Calculated properties

crystal; symmetry; system; measured; functional; remark; net magnetization [μB/atom]
MnMoAs2Cl2; Cm; -; -; rev-vdW-DF2; -; 0.42
CuAlCr2Se6; R3; -; -; DFT-PBE; -; 0.46
Mg2Mn3AlSe8; R-3m; under biaxial strain of -1% in the (11-20) plane; -; DFT-PBEsol; -; 0.85
Fe5Co2; Fmmm; under biaxial strain of +2.4% in the (001) plane; -; DFT-PBE; -; 2.31
Sb2FeGaO6; R3; -4.5% biaxial (0001) strain at constant perpendicular cell length; -; DFT-PBE; -; 0.50
HfTi2VO8; Pm; under uniaxial strain of +2.4% in the [100] direction; -; HSEsol; -; 0.08
LiAgSbNi3O8; R3m; -; -; DFT-PBE; -; 0.21
Mn3Ni2Si; Fd-3m; under biaxial strain of +1.5% in the (001) plane; -; DFT-PBEsol; -; 1.81
CrTiHfN3; P3m1; -1% biaxial strain in the (0001) plane; -; DFT-PBE; -; 0.35
MnNiCl2I2; Cm; -; -; PBE+D2; -; 1.16
O3-type NaCrS2; -; under biaxial strain of -3% in the (0001) plane; -; B3LYP; -; 0.75
BiRuAl2O6; R3; -; -; DFT-HSE06; -; 0.10
ramsdellite MnO2; Pnma; -; -; DFT (LDA); not the ground state; 1.00
Na2CrGe3O9; P1; -; -; DFT-r2SCAN; -; 0.13
Li4CrVO6; C2/c; -; -; PBE+U; -; 0.25
Fe3Co2Ni; P4/mmm; under biaxial strain of -3.6% in the (001) plane; -; DFT-r2SCAN; -; 2.21
MnNiSeTe; P3m1; using the MnZnSeTe cell parameters; -; DFT-PBE; doubtful; 0.77
MoCoGe; P-62m; using the TiCoGe cell parameters; -; DFT-PBE; -; 0.45
CuNiAuZn; F-43m; using the PdNiAuZn cell parameters; -; DFT-PBE; -; 0.00
L12 PtFe3; -; -; saturation moment per atom 2.15 μB; LAK; -; 2.37
BiVSe4; Cm; at 0.5 GPa; -; DFT (LDA); -; 0.00
Ta3VO8; P2/m; under biaxial strain of +2% in the (001) plane; -; DFT-r2SCAN; doubtful: the cell isn't fully relaxed; 0.28
Gd4Rh9Si5; R-3m; -; -; PBE+U; -; 1.59
Tc2FeAs; I-4; -; -; DFT-PBE; -; 0.52